DFT results

RuCr3Hf2 (space group P63/mmc) by DFT-PBE => atomic volume 15 Å³/atom
IrTi3Si4 (space group Pm) by DFT-r2SCAN => length of lattice vector a 4.911 Å, b-axis lattice constant 3.759 Å, cell length c 6.215 Å, theoretical density 6.489 g/cm3, avg. NN distance rNN 2.475 Å, β (conventional cell) 91.64 °
hexagonal close-packed Pt by PBE+rVV10L => atomic volume 16 Å³/atom; vs lab value: Pt (Fm-3m): volume 15.08 Å³/atom (diffraction)
Zn2MgO3 (space group P3m1), (0001) in-plane biaxial strain of -2.4% by DFT-PBEsol => mh* (harmonic average over directions) 0.731 m_e, strain energy per atom 9.624 meV atom⁻¹, mean in-plane stress σ∥ (positive = tensile) -5.355 GPa